Within DFT-PBEsol, a neutral Rh vacancy (11-fold site) in ScRh6As4 in P-6m2 (33-atom cell) is found to have a mean density of states in a window of roughly ±0.4 eV centred on E_F of 0.514 states/eV per atom.
Within DFT (r2SCAN), Te substituting for S in Ag2HgSiSSe3 in Cm (1 in 4) (remark: doubtful) is found to have an a-axis length of 8.255 Å.
A La_U center in tetragonal U₂Co₂In in #127 (1 out of 12) was studied in DFT (r2SCAN), where its a-axis length equals 7.396 Å, its lattice parameter c equals 3.302 Å, its mean dopant-site bond length (CN = 6) equals 2.994 Å and its ΔV/V (per-atom volumes) equals 1.849 %.
chalcopyrite silver aluminum selenide in #122 was studied in DFT-PBEsol, where its incompressibility equals 62 GPa.
Within N12, a neutral Co_Ti center in tetragonal Ti₂RhCo₅ in #139 (32-atom host supercell) is found to have a mean density of states in a window of roughly ±0.4 eV centred on E_F of 1.372 states/eV per atom, a spin polarization P close to the Fermi level of -24.34 %, a total spin magnetic moment of the cell of 17.29 μB and a maximum local spin moment of 1.633 μB.
trigonal MgZn₅S₅Te in #156 was studied in DFT-PBEsol, where its calculated widest band gap in the vicinity of the Fermi level equals 0.292 eV and its calculated energy separation between the highest filled and lowest empty states equals 0.292 eV.
A neutral Inᵢ center in rhombohedral In₂Ga₂PSb₃ in #166 (32-atom host supercell) was studied in DFT (r2SCAN), where its largest displacement magnitude among host-lattice atoms equals 3.375 Å.
The (0 1 0) face of orthorhombic TlHgCl₃ in #62 (d_slab = 6.4 Å) was studied in DFT (r2SCAN), where its calculated VBM–CBM gap equals 3.5 eV. When bulk TlHgCl3 (Pnma) is measured, the band gap is 2.74 eV (single crystal, 292 K, optical absorption edge).
K2SrPbGe2O7 in P3 was studied in DFT (LDA), where its volume equals 17 Å3/atom.
Within hybrid DFT (HSE06), tetragonal La₄YAu₅ in #123 is found to have a calculated VBM–CBM gap of 0.0 eV.
The (1 0 0) face of orthorhombic YNiGe₃ in #65 (d_slab = 6.1 Å) was studied in DFT (r2SCAN), where its calculated VBM–CBM gap equals 0.0 eV. In experiments on bulk YNiGe3 (Cmmm), the band gap is 0 eV (a metal, no gap).
Within MACE-MPA-0 (machine-learned potential), a substitutional vanadium impurity at the Ta site in orthorhombic TaIrSi in #62 (1 out of 8) is found to have a ΔE_sub of 0.4 eV.
A neutral Liᵢ center in trigonal BaScP₂O₈ in #164 (pure-element reservoirs, 36-atom supercell) was studied in DFT-PBEsol, where its formation energy equals -4.4 eV.
The (1 1 0) face of tetragonal Sc₄CoCu₃ in #123 (d_slab = 6.7 Å) was studied in DFT-PBEsol, where its net magnetic moment μ equals 0.0 μ_B/atom.
Zn2CdO3 in Cmc21 was studied in B1WC, where its mixing enthalpy with respect to P63mc ZnO and P63mc CdO equals 0.146 meV per atom.
A neutral Te_Ni center in triclinic NiTeO₄ in #2 (pure-element reservoirs, 36-atom supercell) was studied in hybrid DFT (HSE06) (remark: doubtful: it includes the strain energy of another functional's geometry), where its formation energy equals 5.8 eV.
Within DFT-PBEsol, Ni substituting for Co in L12 TiCo3 in Pm-3m (1 in 24) is found to have a mean density of states in a window of roughly ±0.4 eV centred on E_F of 1.338 states/eV per atom, a spin polarization P close to the Fermi level of -11.78 %, a total spin magnetic moment of the cell of 4.617 μB and a maximum local spin moment of 0.273 μB.
orthorhombic Pd₆Au₅Al in #71 was studied in MACE-MPA-0 (machine-learned potential) (remark: without LO-TO splitting), where its top zone-centre optical mode equals 224 cm^-1.
Within HSEsol, the (1 0 1) face of tetragonal V₂Ir₃Zn in #123 (d_slab = 10.7 Å) is found to have a mean density of states in a window of roughly ±0.2 eV centred on E_F of 0.453 states/eV per atom.
Within DFT (r2SCAN), tetragonal dinickel boride in #140 is found to have an a-axis length of 4.927 Å and a lattice parameter c of 4.215 Å. Measurements on it find a = 4.989, c = 4.246 Å (CuAl2 type, X-ray powder diffraction).
Within hybrid DFT (HSE06), tetragonal Tl₄InBr₅ in #87 is found to have a calculated lowest direct bandgap of 2.599 eV.
Within PBEsol+D3(BJ), the (0 0 1) face of tetragonal Rb₂SrSnTe₄ in #121 (d_slab = 15.9 Å) is found to have a calculated VBM–CBM gap of 1.1 eV.
Within DFT (r2SCAN), rhombohedral Fe₆Co in #148 is found to have a mean density of states in a window of roughly ±0.2 eV centred on E_F of 0.561 states/eV per atom, a spin polarization P close to the Fermi level of -52.82 % and a maximum local spin moment of 2.598 μB.
A neutral Sn_S center (site 5 of 9) in trigonal Sn₄PtS₉Se in #156 (pure-element reservoirs, 45-atom supercell) was studied in HSE06+D3(BJ) (remark: doubtful: it includes the strain energy of another functional's geometry), where its formation energy equals 2.3 eV.
Within DFT-PBEsol, monoclinic Ca₃EuGe₂As₄ in #8 is found to have an average distance from Ca to its 6 nearest neighbors of 3.041 Å and an average distance from Eu to its 6 nearest neighbors of 3.064 Å.
Within PET-OMat-S (machine-learned potential), the (100) surface of CeNi2P2 in I4/mmm (5.8 Å film) is found to have an E_surf of 1.4 J/m².
A (100) film of MgScZr (about 8 Å thick, with Al for the outermost Mg) was studied in DFT-PBEsol, where its ⟨d_NN⟩ equals 2.960 Å, its z_max − z_min of the atomic positions equals 6.388 Å and its first-neighbor distance from a substitutional site to the film's host atoms equals 2.921 Å.
Within HSE12, a sheet of InRhF6 in C2/m (1 layer) is found to have an average electron effective mass of 1.08 mₑ.
A neutral Oᵢ center in monoclinic TiTa₅W₆ in #12 (pure-element reservoirs, 24-atom supercell) was studied in GAM (remark: doubtful: it includes the strain energy of another functional's geometry), where its formation energy equals -1.2 eV.
Within SOGGA, the (11-20) face of trigonal AuAgCuIn in #156 (d_slab = 8.9 Å) (remark: doubtful: it includes the strain energy of another functional's geometry) is found to have an E_surf of 0.8 J/m².
Within r2SCAN+rVV10+SOC, the (11-20) surface of WTi2SiC4 in P3m1 (4.8 Å film) is found to have an electron affinity (EA) of 3.8 eV.
The (1 0 0) face of tetragonal Nb₈Au in #139 (d_slab = 9.7 Å) was studied in hybrid DFT (HSE06) (remark: doubtful: it includes the strain energy of another functional's geometry), where its E_surf equals 3.0 J/m².